When Cu2Sb-type MnAlGe (P4/nmm) (-3% uniaxial strain along [001], other dimensions held) is calculated with GGA-PBEsol, the density of states within about 0.2 eV of the Fermi energy is 0.582 states/eV per atom, the spin polarisation near the Fermi level is -62.65 %, the largest single-site spin moment (m_max) is 1.662 Bohr magnetons, the ΔE vs. the undeformed cell is 11.92 meV/atom and the σ (uniaxial, tension positive) is -8.964 GPa. In the lab, unstrained MnAlGe (P4/nmm) shows an ordered moment of 1.4 μB (powder, for Mn, neutron diffraction). We ran HSE on Mg2GaVP4 (I-4) (-1% biaxial strain in the (100) plane) and found that its computed E_gap is 0.7 eV. We ran GGA-PBE on orthorhombic FePO4 (iron phosphate) (#63) (under biaxial strain of +2% in the (001) plane, other dimensions fixed) (remark: doubtful: the average over energy may be far from the value at the Fermi level itself, and can even change the other way) and found that its density of states within about 0.4 eV of the Fermi energy is 0.214 states/eV per atom and its spin polarisation near the Fermi level is -14.56 %. We ran GGA-PBE on trigonal La2YAlO6 (#156) and found that its V/N is 14 Å³ per atom. When rhombohedral PbZnSeTe (#160) is calculated with GLLB-SC, the average electron effective mass is 0.46 m0. We ran PET-OMat-S (machine-learned potential) on trigonal SnSiGe2 (#156) ((0001) in-plane biaxial strain of -0.75%) and found that its V/N is 25 Å³ per atom. We ran r2SCAN+rVV10 on cubic CdTeO4 (cadmium tellurate) (#216) (at a pressure of 1.5 GPa) and found that its V/N is 30 Å³ per atom. When tetragonal Pb2ZrNbO6 (#123) is calculated with GGA-PBE, the density of states within about 0.2 eV of the Fermi energy is 0.339 states/eV per atom.